{"compound": "CoNiCu2", "space_group": "P3m1", "system": "(0001) plane strained biaxially by -0.8%", "method": "DFT-LDA", "density of states within about 0.2 eV of the Fermi energy [states/eV per atom]": 0.689, "spin polarisation near the Fermi level [%]": -34.32, "max. atomic spin moment ms [μ_B]": 1.536}
{"compound": "InGa2N2As", "space_group": "Imm2", "method": "DFT (PBE)", "density of states within about 0.2 eV of the Fermi energy [states/eV per atom]": 0.153}
{"compound": "Ge4S2SeTe", "space_group": "Pm", "method": "rev-vdW-DF2", "remark": "doubtful", "electron effective mass m* [mₑ]": 0.24}
{"compound": "WGeSiS6", "space_group": "P2", "method": "DFT (PBE)", "average of the 4 shortest interatomic distances from the W site [Å]": 2.212}
{"compound": "Ba7CaSn8O24", "space_group": "Pm-3m", "method": "SevenNet-l3i5+D3(BJ) (machine-learned potential)", "remark": "without LO-TO splitting", "ω_max(Γ) [cm-1]": 740}
{"compound": "stibiocolumbite (SbNbO4)", "observed": "band gap 3.1 eV (powder, diffuse reflectance)", "method": "r2SCAN+rVV10", "calculated E_gap [eV]": 2.9}
{"compound": "WZrSi2", "space_group": "Pmc21", "method": "LAK", "remark": "doubtful: it includes the strain energy of another functional's geometry", "E_f [eV atom⁻¹]": -0.3}
{"compound": "rock-salt InP", "space_group": "Fm-3m", "observed": "bulk modulus 130 GPa (6-coordinate, high-pressure phase)", "method": "GFN1-xTB (tight binding)", "B0 [GPa]": 100}